the Boltzmann equation for a metal (on r²SCAN's electron-phonon coupling, with PBEsol's spin-orbit correction) gives trigonal Ag2 Pt1 Y3 [P-3m1, #164] an electronic mean free path ℓ at T = 300 K from r²SCAN, with any spin–orbit coupling correction included of 8.1 nm, a resistivity due to phonon scattering at 300 K, calculated with the r2SCAN functional and any correction for spin-orbit interaction of 23.86 micro-ohm cm, an electrical resistivity of a square nanowire 8 nm wide at 300 K (r2SCAN, with any SOC correction) of 48.2 micro-ohm cm, a τ_Drude (300 K, r2SCAN, SOC-corrected where applicable) of 13.8 fs, a r2SCAN electrical resistivity anisotropy ratio (max/min, including any SOC correction) of 1.01 and a lowest principal value of ρe-ph at 300 K from r2SCAN with any correction for spin-orbit interaction of 23.81 micro-ohm cm.
r2SCAN gives PaHfCo2 [I4/mmm] a density ρ of 12.57 g/cc, a decomposition energy ΔEd (compound minus competing phases) of 232 meV atom⁻¹, a cohesive energy (E_coh) of 5.62 eV/atom and a Fermi-level density of states of 0.85 per eV per atom.
r2SCAN predicts that tetragonal As2 Cu1 Lu1 [P4/nmm, #129] has a ΔHf of -0.8 eV/atom.
r2SCAN predicts that cubic Cu23 Sn6 [Fm-3m, #225] has a compression modulus of 107 GPa.
HSE06 predicts that Ca4Ta2O9 [P-3c1] has a theoretical direct gap Eg^dir of 6.31 eV, a theoretical band gap with SOC of 6.27 eV, a density ρ of 5.47 g/cc and a decomposition energy ΔEd (compound minus competing phases) of -33 meV atom⁻¹.
r2SCAN gives monoclinic La2 Ni1 Zn1 [P21/m, #11] a superconducting gap variation over the Fermi surface (r2SCAN) of 45 %, an intrinsic coherence length ξ0 from r²SCAN of 155 nm, an intrinsic London penetration depth calculated with r²SCAN of 100 nm, a λ⟨ω²⟩ (r2SCAN) of 69 meV² and a r2SCAN logarithmically averaged phonon energy ħω_log of 8.0 meV.
r2SCAN gives Ca2MnIr3 [R-3m] an energy of the FM state above the lowest magnetic order (collinear or noncollinear) of 38 meV per magnetic atom.
Boltzmann equation in r²SCAN predicts that orthorhombic Ca1 O3 Pt1 [Cmcm, #63] has a r2SCAN BTE coherent share of κ_lat at 300 K of 0.72 %, a r2SCAN Boltzmann-transport lattice thermal conductivity anisotropy (highest/lowest direction) at 300 K of 3.82, a lattice thermal conductivity along the least conductive direction at 300 K (BTE, r2SCAN) of 12.19 W/(m K), a r2SCAN BTE mode-averaged phonon linewidth normalized by frequency at 300 K of 0.72 % and an avg. lattice thermal conductivity (LTC) at 300 K with the r2SCAN meta-GGA of 27.0 W/(m K).
In the lab, GaS (P63/mmc) shows a thermal conductivity of 10 W/(m K) (single crystal, in the basal plane, 295 K, steady-state heat flow). r²SCAN+D4 predicts that rhombohedral gallium monosulfide (GaS) [R-3m, #166] has a κ_lat along the a axis at 300 K from the phonon Boltzmann equation in r2SCAN of 34.03 W/(m K), a κ_lat,b (300 K, BTE, r2SCAN) of 34.03 W/(m K), a κph ∥ c (300 K, BTE, r2SCAN) of 2.73 W/(m K), a 4-phonon to total scattering rate ratio for heat-carrying modes (phonon BTE, r2SCAN, 300 K) of 9.7 %, a phonon MFP at 50% of cumulative κL at 300 K from the Boltzmann transport equation with r2SCAN of 102.8 nm and a κL (avg., isotopically pure, 300 K, r2SCAN-BTE) of 24.81 W/(m K).
r2SCAN predicts that the (001) surface plane of orthorhombic Cr1 Ti1 V2 [Immm, #71] has a surface formation energy of 2.3 J/m2.
AMSET without the carriers' screening of phonons (r²SCAN's bands fitted to HSE06's, with spin-orbit coupling) gives hexagonal cadmium(II) telluride a polar optical phonon (POP) fraction of intrinsic electron scattering at 600 K of 95 %, an n-type power factor anisotropy at 600 K (AMSET, best-axis peak over worst-axis value at the same doping) of 1.2, an AMSET-calculated best-axis power factor (PF) at 600 K, maximized over electron concentration of 5.0 μW/(cm K²), a σ (AMSET, ne = 10¹⁹ cm⁻³, T = 600 K) of 265 S/cm and an electron mobility at n = 10¹⁹ cm⁻³ and 600 K (AMSET) of 166 cm2/V·s.
r²SCAN+rVV10 predicts that monoclinic As3 Bi4 S1 [Pm, #6] has a magnetization M of 0.0 μB per atom.
HSE06 predicts that Ga4TeSe3 [P63mc] (remark: or more) has a maximum effective mass of holes over all directions with the HSE06 hybrid functional of 50 m_0.
r2SCAN gives hexagonal Mn1 Te2 Zr6 [P-62m, #189] an elastic shear modulus of 53 GPa and a Young's modulus of elasticity of 136 GPa.
r2SCAN predicts that monoclinic Pd1 Sr1 Y1 [P21/c, #14] has a spectral width of the hyperbolic region of 0.00 eV, a C* (CIE L*C*h) of 10, a CIE L* of 79, a color coordinate a* of 2, a b* value of 10 and a lowest principal plasma energy of 1.85 eV.
r2SCAN predicts that the (31-2) surface plane of monoclinic Ni4 O5 Zn1 [C2/m, #12] has a surface formation energy of 1.1 J/m2.
r²SCAN+rVV10 predicts that trigonal In2 Mg2 Te5 [P-3m1, #164] has a density ρ of 5.23 g/cc, a decomposition energy ΔEd (compound minus competing phases) of 21 meV atom⁻¹ and a cohesive energy (E_coh) of 3.04 eV/atom.
r2SCAN predicts that the (10-1) surface plane of monoclinic N1 O1 Zr3 [C2/m, #12] has a surface formation energy of 1.5 J/m2.
r2SCAN gives tetragonal Fe2 Gd1 Ge2 [I4/mmm, #139] a theoretical E_gap of 0.0 eV.
r²SCAN, with independent particles gives CsAu3Ga2 [Pnma] a thin-film extinction coefficient (k) at λ = 193 nm of 1.42 and a film refractive index at 193 nm of 1.24.
TASK gives Ca4HfN4 [P-1] a theoretical difference between the minimum direct gap and the fundamental gap with the TASK functional of 0.07 eV.
HSE06 predicts that Cu3In3SiSe8 [P-4] has a theoretical E_gap of 1.5 eV.
HSEsol predicts that Mg2CdZn2Se5 [Imm2] has a theoretical direct gap Eg^dir of 2.36 eV, a theoretical band gap with SOC of 2.28 eV, a density ρ of 4.60 g/cc and a decomposition energy ΔEd (compound minus competing phases) of 22 meV atom⁻¹.
r²SCAN, intrinsic part, bands filled at 300 K gives cubic cadmium polonide (CdPo) [F-43m, #216] a σSH (r2SCAN) of 18 ħ/e S/cm and a r2SCAN spin Hall conductivity with spin polarization parallel to the spin current of 0 ħ/e S/cm.